Q: What does HSE give for Ag$_{3}$Tb$_{2}$CsSe$_{5}$ [#63] (remark: 4f levels left out)?
A: The calculated band gap is 2.06 eV.

Q: What does r²SCAN give for A15 V$_{3}$Ge [#223]?
A: The density is 7.05 g/cm³, the energy above competing phases is -71 meV/atom, the cohesive energy is 4.86 eV/atom and the states at Fermi level is 1.31 per eV per atom.

Q: What does r²SCAN give for GaAlAsP [R3m]?
A: The formation energy is -0.57 eV per atom.

Q: What does r²SCAN give for Ni$_{3}$CaBaGe$_{2}$ [#51]?
A: The volume is 20.0 Å³ per atom.

Q: What does r²SCAN+rVV10 give for a (112) slab of SnAuCu [#139]?
A: The work function is 4.61 eV.

Experimentally, ZnS (F-43m) has a band gap of 3.6 eV (sphalerite).
Task: estimate the HSE result for zinc-blende ZnS [#216].
Answer: calculated least direct gap 3.43 eV

Q: What does r²SCAN give for FeMn$_{2}$V$_{8}$ [#12]?
A: The density is 6.81 g/cm³, the energy above competing phases is 81 meV/atom, the cohesive energy is 4.44 eV/atom and the states at Fermi level is 0.80 per eV per atom.

Experimentally, VCu3S4 (P-43m) has a volume of 19.59 Å³/atom (diffraction).
Task: estimate the r²SCAN result for sulvanite (VCu$_{3}$S$_{4}$).
Answer: volume 19.4 Å³ per atom

Q: What does r²SCAN+U give for V$_{2}$GaO$_{4}$ [#141]?
A: The bulk modulus is 206 GPa.

Task: estimate the r²SCAN+rVV10 result for Zn2VO4 [Imma].
Answer: largest atomic moment 0.77 μB, magnetisation 0.00 T and lead of parallel spins over the best other order -18 meV per magnetic atom

When Ta2BaO6 (orthorhombic) is measured, the band gap is 4.1 eV.
Task: estimate the HSE result for Ta$_{2}$BaO$_{6}$ [#55].
Answer: calculated band gap 4.47 eV

Task: estimate the r²SCAN+rVV10 result for PS2 [P21].
Answer: formation energy -0.12 eV per atom

Q: What does HSE give for AlGa$_{2}$PSe$_{3}$ [#8]?
A: The calculated least direct gap is 1.65 eV and the calculated band gap with spin-orbit coupling is 1.58 eV.

Q: What does PBEsol+DMFT at 600 K with a fixed double counting, paramagnetic give for CoNbB$_{2}$ [#62]?
A: The paramagnet's gap by DMFT is 0.0 eV, the mass enhancement by DMFT is 1.45, the electronic heat capacity coefficient γ by DMFT, per formula unit is 9.3 mJ/(mol K²), the largest instantaneous local moment along one axis by DMFT is 1.68 μB and the paramagnet's largest lasting local moment along one axis by DMFT is 0.35 μB.

Q: What does r²SCAN give for the (110) surface of MgRh2Sn [Fm-3m]?
A: The surface energy is 1.37 J/m².

Q: What does PBEsol+DMFT at 600 K with a fixed double counting give for VTiGeC [#164] (double counting: fixed, bands: pbesol, kelvin: 600)?
A: The magnetic ions' share of the states at the poorer edge of the gap by DMFT, taken as 0 if there is no gap or a wide band sets it is 0.00 %.

Task: estimate the r²SCAN result for ordered NiSn$_{0.5}$Ge$_{0.5}$ [#57].
Answer: shear modulus 47 GPa and Young's modulus 125 GPa

Q: What does HSE give for Y$_{2}$Se$_{3}$O$_{10}$ [#15]?
A: The formation energy is -1.79 eV per atom.

Q: What does PET-OMAD, anharmonic (SCPH), on a structure that the potential relaxed and DFT didn't give for Al$_{4}$Ga$_{2}$O$_{9}$ [#165] (temperature: 300)?
A: The lowest static frequency in the superlattice at 300 K by SCPH in a learned potential is 112 cm⁻¹, the static frequency of the lowest optical mode at Γ, if it's polar, at 300 K by SCPH in a learned potential is 112 cm⁻¹, the anharmonicity σ, with zero-point motion, at 300 K by SCPH in a learned potential is 0.20, the vibrational free energy at 300 K by SCPH in a learned potential is 67.4 meV per atom and the anharmonicity σ, without zero-point motion, at 300 K by SCPH in a learned potential is 0.18.

Task: estimate the r²SCAN+rVV10 result for Mg$_{2}$Ca$_{2}$As$_{2}$O [#139].
Answer: shear modulus 56 GPa and Young's modulus 134 GPa

Q: What does GGA-PBEsol give for zinc-blende FeN?
A: The shear modulus is 78 GPa and the Young's modulus is 215 GPa.

Q: What does r²SCAN give for ScRbHBP$_{2}$O$_{9}$ [#2]?
A: The bulk modulus is 60 GPa.

Q: What does diffusion Monte Carlo on cohesion (with LDA's fixed nodes) give for Zr$_{7}$Ba$_{2}$O$_{16}$ [#148]?
A: The cohesive energy by diffusion Monte Carlo is 7.31 eV per atom.

Task: estimate the diffusion Monte Carlo on cohesion (with LDA's fixed nodes, against r²SCAN) result for β-Si$_{3}$N$_{4}$.
Answer: correction by diffusion Monte Carlo to the cohesive energy 0.09 eV per atom

Q: What does r²SCAN give for a (101) slab of Al$_{2}$CoMn$_{2}$B$_{2}$ [#65]?
A: The surface energy is 2.14 J/m².

Task: estimate the r²SCAN result for a (011) slab of In$_{2}$Co$_{3}$Ge$_{2}$ [#71].
Answer: work function 4.44 eV

Q: What does r²SCAN give for ZrSrSe$_{3}$ [#62]?
A: The volume is 26.2 Å³ per atom.

Task: estimate the r²SCAN result for CeNa$_{6}$O$_{5}$ [#107].
Answer: bulk modulus 66 GPa

Task: estimate the r²SCAN result for Mg$_{2}$SrP$_{2}$ [#164].
Answer: density 2.84 g/cm³, energy above competing phases -126 meV/atom and cohesive energy 3.56 eV/atom

Experimentally, SiC (P63mc) has a Young's modulus of 440 GPa (4-layer polytype, ceramic, mixed 4H/6H, powder with 0.22 wt% O, 3.19 g/cm3). Experimentally, SiC (hexagonal (α)) has a shear modulus of 192 GPa (ceramic, 293 K, high purity, hot-pressed powder).
Q: What does r²SCAN give for 4H-SiC?
A: The shear modulus is 202 GPa and the Young's modulus is 468 GPa.

Q: What does r²SCAN give for Zr$_{2}$ScN [#65]?
A: The volume is 18.3 Å³ per atom.

Task: estimate the r²SCAN+rVV10 result for Hg3BeTe4 [I-42m].
Answer: bulk modulus 47 GPa